| Compound | Symmetry | Method | Atomic volume [Å^3/atom] | measured |
|---|---|---|---|---|
| GeAsS3Cl | C2/m | HSE06+D3 | 26 | - |
| Sb2SeS2 | C2/m | r2SCAN+rVV10 | 27 | - |
| BaGe2O3 | R32 | DFT-r2SCAN | 21 | - |
| LaY3N4 | Pmn2_1 | DFT-r2SCAN | 18 | - |
| Zr5CTe3 | Pnma | DFT-PBEsol | 26 | - |
| ordered MgSe0.2S0.8 | R3m | HSE06+D3 | 17 | - |
| Cu16ZnGa15Se16S15At | P1 | r2SCANh | 20 | - |
| Lu2HgO4 | C2/m | DFT-r2SCAN | 14 | - |
| NaBa4B3N6 | Im-3m | DFT-PBEsol | 17 | volume 17.72 Å³/atom (diffraction) |
| Ca2LaMg2Ge2O8(AsO4) | I4_1/acd | DFT-r2SCAN | 12 | - |
| Cs2NaTaTe4 | C2/c | r2SCAN+rVV10 | 44 | - |
| Ca3V2O8 | C2/m | DFT-r2SCAN | 13 | - |
| Zr2Sb2N | P-3m1 | DFT-r2SCAN | 21 | - |
| NaRhSi2O6 | C2/c | DFT-r2SCAN | 11 | - |
| LaVO4 | P21/c | DFT-r2SCAN | 14 | volume 13.90 Å³/atom (293 K, diffraction) |
| Zr5N6 | P-3m1 | DFT-r2SCAN | 12 | - |